Computed values

strontium niobium iridium oxide (Sr₂NbIrO₆) (Fm3̄m) was studied in SevenNet-l3i5 (machine-learned potential), where its shear modulus (Hill average) equals 61.31 GPa, its Young's modulus (Hill average) equals 165.2 GPa, its elastic constant C11 equals 333.3 GPa, its elastic constant C12 equals 103.6 GPa, its elastic constant C44 equals 39.16 GPa and its Poisson's ratio (Hill average) equals 0.347.
Within MACE-MPA-0 (machine-learned potential), the Co-Pt-Ni compound Co₅Pt₄Ni (Pmmm) is found to have a shear modulus (Hill average) of 110.0 GPa, a Young's modulus (Hill average) of 285.1 GPa, a Poisson's ratio (Hill average) of 0.296, a longitudinal speed of sound in a polycrystal of 5.137 km/s, a transverse speed of sound in a polycrystal of 2.763 km/s and an elastic Debye temperature of 389.9 K.
Nb (Im3̄m) was studied in HISS (remark: doubtful), where its shear modulus (Hill average) equals 23.93 GPa, its Poisson's ratio (Hill average) equals 0.439, its longitudinal speed of sound in a polycrystal equals 5.059 km/s, its transverse speed of sound in a polycrystal equals 1.664 km/s and its elastic Debye temperature equals 215.7 K. As measured, it has a shear modulus of 38.2 GPa (0 K), a Poisson's ratio of 0.38 (annealed), a longitudinal speed of sound of 4.92 km/s (polycrystal, 293 K), a transverse speed of sound of 2100 m/s (bcc) and a Debye temperature of 275 K (compiled low-temperature limit).
ordered Ge₂Si₂H₃Cl₅ (P1̄) was studied in rVV10, where its shear modulus (Hill average) equals 5.06 GPa, its Young's modulus (Hill average) equals 12.98 GPa and its Poisson's ratio (Hill average) equals 0.281.